Simulation summary

monoclinic LaAuS₂ [P2₁/c] by HSE06 => computed energy band gap 2.49 eV
W3Se2Br12 [P-1] by HSE06 => computed energy band gap 0.95 eV
rhombohedral Cu₂Al [R3m] by r2SCAN+D4 => computed energy band gap 0.00 eV
orthorhombic AgAuS [Fddd] by HSE06 => computed energy band gap 0.79 eV
tetragonal FeRe₂O₆ [P4₂/mnm] by r²SCAN => computed energy band gap 0.00 eV
rhombohedral BaPbF₆ [R3̄] by HSE06 => computed energy band gap 5.36 eV
CF-type CaAl₂O₄ by HSE06 => computed energy band gap 6.75 eV
β-CsPbBr₃ by r2SCAN+rVV10 => computed energy band gap 2.10 eV
rhombohedral Li₇N₂Cl [R3̄m] by HSE06 => computed energy band gap 2.48 eV
defect chalcopyrite ZnGa2Se4 [I-4] by HSE06 => computed energy band gap 2.39 eV; vs measured: band gap = 2.2 eV (defect chalcopyrite, 298 K, approximate)
tetragonal CaIn₄Cl₆ [P4/mnc] by r2SCAN+rVV10 => computed energy band gap 2.01 eV
monoclinic FeTaO₄ [P2/c] by r2SCAN+rVV10 => computed energy band gap 2.25 eV
triclinic CuMnF₄ [P1] by r2SCAN+U => computed energy band gap 0.70 eV
trigonal MnI₂ [P3̄m1] by HSE06+D3 => computed energy band gap 3.61 eV; vs measured: MnI2 (P-3m1): band gap = 4.4 eV (film, 1 layer, scanning tunnelling microscopy and spectroscopy)
Sr3FeO4Cl [P4/nmm] by r²SCAN => computed energy band gap 1.98 eV
orthorhombic IrSbS [Pca2₁] by vdW-DF3-opt2 => computed energy band gap 0.95 eV
orthorhombic CoMnSi₂N₄ [P222₁] by r²SCAN => computed energy band gap 1.37 eV
rhombohedral NaAgBr₂ [R3̄m] by HSE06 => computed energy band gap 3.52 eV
cubic ReC [Fm3̄m], spin polarization neglected by r²SCAN => computed energy band gap 0.00 eV
KNaLaTaO5 [P4/nmm] by r2SCANh => computed energy band gap 4.93 eV
monoclinic BaCl₂·2H₂O [C2/c] by HSE06 => computed energy band gap 6.66 eV
monoclinic Ca₂RuO₃Cl [Pc] by r2SCAN+rVV10 => computed energy band gap 0.30 eV
monoclinic GaBS₃ [Cc] by r2SCANh => computed energy band gap 3.02 eV
tetragonal Cs₂WCl₄F₂ [I4/mmm] by HSE06 => computed energy band gap 1.67 eV
tetragonal BaZnSb₂ [I4/mmm] by HSE06 => computed energy band gap 0.00 eV
tetragonal Ac₂SnSe₃ [P4̄m2] by HSE06 => computed energy band gap 0.33 eV
tetragonal Li₃CuO₂ [P4₂/mnm] by HSE06 => computed energy band gap 3.82 eV
KHCO3 [P21/c] by PBE0 => computed energy band gap 7.54 eV
KTaS3 [Cc] by r2SCANh => computed energy band gap 1.98 eV
monoclinic Cs₃Rb₃Au₂(N₃)₄ [C2/m] by HSE06 => computed energy band gap 1.02 eV
cubic CuZnP [F4̄3m] by r²SCAN => computed energy band gap 0.11 eV
monoclinic NaSr₂TcO₆ [P2₁/c] by GW (G₀W₀@r2SCAN) => computed energy band gap 3.02 eV